At the r2SCAN level, MoWO6 (P21/m) (2 + 2 superlattice) shows a heat of formation of -2.17 eV atom⁻¹. According to MACE-MPA-0+D3(BJ) (machine-learned potential), a 2D slab of GaTe (gallium telluride) (untwisted bilayer, Te facing a hollow of the other layer) has an interlayer binding energy Eb of the two sheets of 0.295 J m-2. According to PBEsol, Cr2VNbTi2N6 (P3m1, trigonal) ((1+1) SL) has a heat of formation of -1.22 eV atom⁻¹. At the LDA level, Ba2ZnMoO6 (Fm-3m) shows a heat of formation of -2.72 eV atom⁻¹. At the PBEsol level, ZrWSn2Se4S4 (C2/m) (1 + 1 superlattice) (remark: doubtful: it includes the strain energy of another functional's geometry) shows a heat of formation of -0.61 eV atom⁻¹. At the MS2 level, Sn2Cs2IBr4Cl (P4/mmm, tetragonal) ((1+1) SL) shows a hole conductivity effective mass (directional harmonic mean) of 0.063 mₑ. According to optB88-vdW, a 2D slab of InS (indium monosulfide) (two monolayers stacked with a 180° twist, sulfur above sulfur) has an electron affinity (EA) of 5.25 eV. According to PBE+D3(BJ), Cd2MgCaCl8 (P2_1/m, monoclinic) ((2+2) SL) has a calculated band gap of 3.83 eV. According to revPBE+D3(BJ), a 2D slab of GaS (gallium(II) sulfide) (bilayer, parallel stacking, S over Ga) has an IP of 5.74 eV. According to PBEsol, Ni2PtPdCo2 (P3m1, trigonal) ((1+1) SL) has a calculated density of 12.20 g cm⁻³, an avg. NN distance rNN of 2.479 Å, a lattice constant a of 2.610 Å, a cell length c of 12.39 Å, an average distance from Pd to its 12 nearest neighbors of 2.616 Å and an average distance from Pt to its 12 nearest neighbors of 2.624 Å. At the r2SCAN level, VMoS4 (P-6m2, hexagonal) (remark: doubtful: it includes the strain energy of another functional's geometry) shows a heat of formation of -1.03 eV atom⁻¹. At the PBE+D3(BJ) level, WMoS2TeSe (P3m1) (2 + 2 superlattice) shows a mean atomic volume of 19.4 A^3/atom. At the r2SCAN+D3(BJ) level, a 2D slab of ZnSnTe2 (remark: doubtful) shows an IP of 5.89 eV. At the optB88-vdW level, PdPtTe2S2 (Pm, monoclinic) shows a heat of formation of -0.32 eV atom⁻¹. At the rev-vdW-DF2 level, α-SnSe (Pnma) shows a calculated density of 6.001 g cm⁻³, an avg. NN distance rNN of 2.777 Å, a lattice constant a of 11.71 Å, a cell length b of 4.208 Å, a cell length c of 4.439 Å and an average distance from Se to its 3 nearest neighbors of 2.814 Å. As measured, it has a density of 6.18 g/cm³ (theoretical (fully dense) density) and a = 11.516, b = 4.151, c = 4.446 Å (295 K, powder XRD, on the paper's own axes). At the r2SCAN level, Zr2S3Te (C2, monoclinic) shows a mean atomic volume of 34.0 A^3/atom.